Computed values

Ba3Ca3Se5S (space group Cm) / DFT-r2SCAN / static k value: 12
B2CO (space group I-42d) / DFT-r2SCAN / static k value: 13
LiInO2 (space group No. 122) / r²SCAN+D3(BJ) / static k value: 8
tetragonal BaO2 (space group No. 139) / DFT-PBEsol / static k value: 16; vs observed: static permittivity = 10.7 (C11, at 2 MHz)
LaLuV2O8 (space group No. 119), +1% biaxial (001) strain at constant perpendicular cell length / DFT-r2SCAN / static k value: 13
α-Zn2V2O7, +1% (001) biaxial strain / DFT-PBEsol / static k value: 10; vs observed: unstrained Zn2V2O7 (C2/c): static permittivity = 9.67 (polycrystal, microwave dielectric measurement)
Li2CaPbBr6 (space group No. 146) / DFT-PBEsol / static k value: 11
Ca2CdZnSe4 (space group No. 38) / DFT-PBEsol / static k value: 9
Na6OTe2 (space group No. 164) / DFT-PBEsol / static k value: 13
Ba2AlNbO6 (space group No. 225), +1.2% strain applied along the [111] axis / DFT-PBEsol / static k value: 28
Na3AuO (space group No. 221) / DFT-PBEsol (remark: doubtful) / static k value: 12
tetragonal PbTiO3 (space group No. 99), sheared by +1.5% between the [001] and [100] axes / DFT-PBEsol (remark: doubtful: two programs disagree under PBEsol) / static k value: 61; vs observed: unstrained PbTiO3 (tetragonal perovskite, P4mm): static permittivity = 200 (298 K)
LuSb2O4Cl (space group No. 123), +1.6% (100) biaxial strain / DFT-r2SCAN / static k value: 43
MgCu2SiS4 (space group No. 31), +0.5% (001) biaxial strain / DFT-r2SCAN / static k value: 8
LuAl2GaN4 (space group No. 25) / DFT-PBEsol / static k value: 10
MgGeP2O8 (space group No. 12), +2% strain applied along the [001] axis / DFT-PBEsol / static k value: 10